formula	space group	system	method	remark	ω_max(Γ) [cm⁻¹]	measured
MgAlPO5	P21/c	+2.25% shear strain between [010] and [001]	PBEsol	without LO-TO splitting	1155	-
ordered CdS₀.₅Se₀.₅	P3m1, no. 156	-	Stillinger-Weber (force field)	without LO-TO splitting	363	-
TiRuO4	P-421m	+1% uniaxial strain along [001]	SevenNet-0 (machine-learned potential)	without LO-TO splitting	706	-
MgAgAs-type PtTiGe	-	-1% biaxial strain in the (111) plane	PET-MAD-S 1.6 (machine-learned potential)	without LO-TO splitting	257	-
Cu₂O (copper(I) oxide)	Pn3̄m, no. 224	-	PBEsol+D3(BJ)	without LO-TO splitting	689	highest zone-centre phonon = 79 meV (Γ4- (Γ15-) mode)
MgLi₂SiGe₂	R3m, no. 160	-	PET-OMat-S (machine-learned potential)	without LO-TO splitting	343	-
YSc2GaN4	I4/mmm	-	PET-OMat-S (machine-learned potential)	without LO-TO splitting	508	-
Mg5Cd3S8	P-42m	-	PET-MAD-S 1.6 (machine-learned potential)	without LO-TO splitting	394	-
In2PAs	P-4m2	-	PBE	without LO-TO splitting	302	-
ordered Cd₀.₅Hg₀.₅Te	P3m1, no. 156	+1.5% biaxial strain in the (0001) plane	Stillinger-Weber (force field)	without LO-TO splitting	195	-
Pt₆FeMn	P4/mmm, no. 123	-	PET-OMat-S (machine-learned potential)	without LO-TO splitting	197	-
WSnO4	Cmmm	-	PET-OMAD-S (machine-learned potential)	without LO-TO splitting	652	WSnO4 (Pnna): highest zone-centre phonon = 778 cm⁻¹ (powder, micro-Raman spectroscopy)
Cu₂MnZr	P4mm, no. 99	-	PET-OMat-S (machine-learned potential)	without LO-TO splitting	234	-
tetrataenite (FeNi)	-	at 15 GPa	SevenNet-l3i5 (machine-learned potential)	without LO-TO splitting	293	-
Ni₃Pd	Fm3̄m, no. 225	-	PET-OMat-S (machine-learned potential)	without LO-TO splitting	229	-
HgCa₂Sb	Fm3̄m, no. 225	-	PBEsol	without LO-TO splitting	165	-